First-principles data

SnGeO4 in I-4m2
functional: DFT-PBEsol
volume: 12.2 Å³/atom

K-Mg-Bi compound KMgBi in P4/nmm
functional: DFT (LDA)
volume: 31.8 Å³/atom

bismuth oxyselenide (Bi2O2Se) in I4/mmm, ε_biax = +2.25% in the (001) plane
functional: PET-OMAD-S (machine-learned potential)
volume: 18.8 Å³/atom
experiment: unstrained Bi2O2Se (I4/mmm): volume 18.49 Å³/atom (diffraction)

ordered Cd0.5Zn0.5S in P3m1
functional: DFT-PBEsol
volume: 22.0 Å³/atom